Calculated properties

Within SCAN+rVV10, FeCuAl (space group #129) (spins up-up-down-down) is found to have a largest on-site spin moment of 2.216 μ_B. Rb3ErV2O8 (space group #164) (+2.4% biaxial strain in the (11-20) plane) was studied in HSE (remark: not the ground state), where its largest on-site spin moment equals 2.958 μ_B. BaNi4InO7 (space group #216) (spins up-up-down-down) was studied in GGA-PBEsol, where its largest on-site spin moment equals 1.260 μ_B and its N(E) within ~0.4 eV of EF equals 0.808 states/eV per atom. Within GGA-PBEsol, Na2FeGeS4 (space group #5) (spins parallel) is found to have a largest on-site spin moment of 3.153 μ_B. C4H12Br4CuN2 (space group #15) (at 12 GPa) was studied in HISS, where its largest on-site spin moment equals 0.555 μ_B. NaPuCO5 (space group #194) (+3.6% biaxial strain in the (11-20) plane, other dimensions held) was studied in GGA-PBEsol, where its largest on-site spin moment equals 2.364 μ_B, its E_strain equals 9.167 meV atom⁻¹ and its ⟨σ∥⟩ (tension positive) equals 2.911 GPa. InFeGaF6 (space group #5) (spins up-up-down-down) was studied in HISS, where its largest on-site spin moment equals 3.504 μ_B and its total energy with respect to the ferromagnetically initialised state equals -0.075 meV per Fe atom. Within DFT-LDA, RuIr3Co4 (space group #12) (spins parallel) is found to have a largest on-site spin moment of 0.952 μ_B. Cr3Mg4Al4 (space group #8) (on the lattice of Cr3Al4In4) was studied in HSE, where its largest on-site spin moment equals 4.033 μ_B. ilmenite NiTiO3 (space group R-3) was studied in DFT-LDA, where its largest on-site spin moment equals 1.489 μ_B. In the lab, it shows an ordered moment of 2.2 μB (trigonal, for Ni, 4.2 K). Within PBEsol+SOC, Ni2SiO4 (space group Fd-3m) is found to have a largest on-site spin moment of 1.552 μ_B and a maximum absolute local orbital moment of 0.142 μ_B. Experimentally, Ni2SiO4 (Pnma) has an ordered moment of 2.08 μB (for Ni, the larger of two sites' moments, at 2 K, by neutron diffraction, on a powder). Ga2CrTeO8 (space group Cmmm) was studied in r²SCAN, where its largest on-site spin moment equals 2.122 μ_B.